Task: estimate the GGA-PBEsol result for TaTiBa2O6 (space group Fm-3m).
Answer: volume 13.1 Å^3/atom

Q: What does EAM (force field) give for Cu5W (space group P-62m)?
A: The elastic stiffness c11 is 25.14 GPa, the elastic stiffness c12 is 231.7 GPa, the elastic stiffness c13 is 28.81 GPa, the elastic stiffness c33 is 216.9 GPa and the elastic stiffness c44 is -0.27 GPa.

Task: estimate the PET-OMat-S (machine-learned potential) result for IrFeSc4 (space group P4/mmm).
Answer: lowest zone-center optical phonon frequency (negative if imaginary) 52.55 cm⁻¹

Task: estimate the GGA-PBEsol result for Mg4Bi3SbO14 (space group C2/m).
Answer: formation energy from the elements -1.58 eV/atom

Task: estimate the GGA-PBEsol result for CaBeO2 (space group I-42d) (+1.5% equibiaxial strain in (001)).
Answer: calculated minimum direct band gap 4.616 eV

Q: What does r2SCAN+rVV10 give for A15 CoV3 (-2% equibiaxial strain in (110))?
A: The volume is 11.9 Å^3/atom.

Q: What does GGA-PBEsol give for PuNaKCl6 (space group Cm) (+1% equibiaxial strain in (001))?
A: The largest atomic spin magnetic moment is 4.280 μB, the energy relative to the unstrained structure is -0.016 meV per atom and the half-trace of the in-plane stress tensor (compression negative) is 0.106 GPa.

Q: What does GW (G0W0 from PBEsol) give for K2NiF4-type strontium orthotitanate (+4.5% uniaxial deformation along [110])?
A: The calculated band gap is 3.75 eV.
As measured, Sr2TiO4 (I4/mmm) has an optical gap of 3.46 eV (from a Tauc plot for an indirect gap, at an unstated temperature, by diffuse reflectance, on a powder).

Task: estimate the GGA-PBEsol result for SnNa2Cl4 (space group Cmmm).
Answer: formation energy from the elements -1.49 eV/atom

Q: What does GGA-PBEsol give for neptunium trifluoride (space group P63/mmc) (remark: doubtful)?
A: The N(E) within ~0.2 eV of EF is 1.895 states/eV per atom, the spin polarisation near the Fermi level is 100 % and the largest atomic spin magnetic moment is 3.438 μB.

Q: What does PET-OMat-S (machine-learned potential) give for WCo4Al3 (space group I4/mmm)?
A: The Hill shear modulus is 92.74 GPa, the Young's modulus E in the Hill approximation is 238.0 GPa, the elastic stiffness c11 is 338.9 GPa, the elastic stiffness c12 is 78.40 GPa, the elastic stiffness c13 is 140.2 GPa and the elastic stiffness c33 is 252.2 GPa.

Task: estimate the GGA-PBEsol result for TaBa2GeO6 (space group P4/mmm) (at the lattice parameters of Ba2TaSnO6).
Answer: elastic stiffness c33 143.0 GPa, elastic stiffness c44 76.19 GPa, Hill-averaged Poisson ratio 0.212, longitudinal sound velocity vl (polycrystalline) 5.304 km s⁻¹, speed of sound (shear waves, polycrystal) 3.207 km s⁻¹ and Debye temperature (elastic) 434.1 K

Task: estimate the HSE result for Ga7P5Sb2 (space group R3m) (on the lattice of In7P5Sb2).
Answer: calculated band gap 0.00 eV

Task: estimate the HSE result for ordered Sr0.5Ca0.5Se2 (space group P4/nbm) (remark: doubtful: two programs disagree under PBEsol).
Answer: imaginary part of the refractive index at 589 nm 0.000

Task: estimate the HSE result for WTiN (space group P4/nmm).
Answer: volume 11.8 Å^3/atom

Task: estimate the r²SCAN result for Ga2NbV2 (space group P4/mbm) (-2.4% uniaxial deformation along [110]).
Answer: N(E) within ~0.2 eV of EF 0.469 states/eV per atom, energy relative to the unstrained structure 6.911 meV per atom and uniaxial stress (tension positive) -6.201 GPa